Computed values

## CsVH$_{3}$ (space group Ama2, #40)
r2SCAN+rVV10 results
volume per atom: 18 Å³ per atom

## Ta$_{2}$VPt (space group Ama2, #40)
PBE results
volume per atom: 16 Å³ per atom

## magnesium tin nitride (space group I$\bar{4}$2d, #122)
r2SCAN results
volume per atom: 14 Å³ per atom

## K5Ni2O6 (space group C2/m)
r2SCAN results
volume per atom: 19 Å³ per atom

## Heusler Rh$_{2}$MnPb
r2SCAN results
volume per atom: 16 Å³ per atom
observed: volume 15.41 Å³/atom (diffraction)

## KTlSe$_{2}$ (space group I4/mcm, #140)
PBE results
volume per atom: 31 Å³ per atom

## Ca2Os3B5 (space group C2)
PBE results
volume per atom: 14 Å³ per atom
observed: volume 14.06 Å³/atom (diffraction)

## CaOs$_{2}$P$_{2}$ (space group I4/mmm, #139)
r2SCAN+rVV10 results
volume per atom: 16 Å³ per atom

## Fe3Rh (space group Pm-3m)
r2SCAN results
volume per atom: 13 Å³ per atom

## PbBiO$_{2}$Cl (space group I4mm, #107)
r2SCAN+rVV10 results
volume per atom: 19 Å³ per atom
observed: PbBiO2Cl (Cmcm): volume 19.49 Å³/atom (diffraction)

## strontium fluorosilicate (space group I4/m, #87)
r2SCAN0 results
volume per atom: 16 Å³ per atom

## K$_{4}$Sc$_{3}$Ti$_{2}$S$_{10}$ (space group C2/m, #12)
PBEsol results
volume per atom: 22 Å³ per atom

## YbZnSi (space group P6$_{3}$/mmc, #194)
r2SCAN results
volume per atom: 19 Å³ per atom

## CaCuP (space group F$\bar{4}$3m, #216)
r2SCAN results
volume per atom: 20 Å³ per atom

## CsNaS (space group P2$_{1}$3, #198)
r2SCAN results
volume per atom: 34 Å³ per atom
observed: CsNaS (P4/nmm): volume 30.43 Å³/atom (diffraction)

## MgTiRh$_{6}$B (space group F$\bar{4}$3m, #216), spin-unpolarized
r2SCAN results
volume per atom: 13 Å³ per atom

## LiBiP$_{2}$O$_{7}$ (space group P1, #1)
r2SCAN results
volume per atom: 13 Å³ per atom

## NaAgSnSe2 (space group P21/m)
HSEsol results
volume per atom: 24 Å³ per atom

## calcium hydrogen difluoride (space group Fddd, #70)
r2SCAN results
volume per atom: 11 Å³ per atom

## AlOF (space group Pmmn)
HSE06+D3 results
volume per atom: 10 Å³ per atom

## Cu$_{2}$Mn$_{4}$Te$_{5}$ (space group C2, #5)
r2SCAN results
volume per atom: 28 Å³ per atom

## chromium dioxide (space group Pbcn, #60)
r2SCAN+U results
volume per atom: 9 Å³ per atom
observed: CrO2 (P42/mnm): volume 9.50 Å³/atom (diffraction)

## Ni$_{2}$CoSe$_{4}$ (space group C2/m, #12)
r2SCAN results
volume per atom: 17 Å³ per atom

## SrEuSn$_{2}$O$_{6}$ (space group Cmmm, #65)
r2SCAN results
volume per atom: 13 Å³ per atom

## V$_{3}$Fe$_{4}$Sn (space group I4/mmm, #139)
r2SCAN results
volume per atom: 13 Å³ per atom

## NaV$_{2}$SiO$_{6}$ (space group Cc, #9)
r2SCAN+U results
volume per atom: 11 Å³ per atom

## K2As (space group R-3m)
r2SCAN+rVV10 results
volume per atom: 33 Å³ per atom

## zinc tungstate (space group P6$_{4}$22, #181)
PBE results
volume per atom: 22 Å³ per atom
observed: ZnWO4 (P2/c): volume 11.03 Å³/atom (diffraction)

## KSbF6 (space group P42/mcm)
r2SCAN+rVV10 results
volume per atom: 16 Å³ per atom

## TaMoC (space group P3m1, #156), spin-unpolarized
r2SCAN results
volume per atom: 13 Å³ per atom

## strontium selenite (space group P2$_{1}$/m, #11)
r2SCAN+rVV10 results
volume per atom: 15 Å³ per atom
observed: volume 15.29 Å³/atom (295 K, diffraction)

## LiSrLaF6 (space group P3)
r2SCAN+rVV10 results
volume per atom: 13 Å³ per atom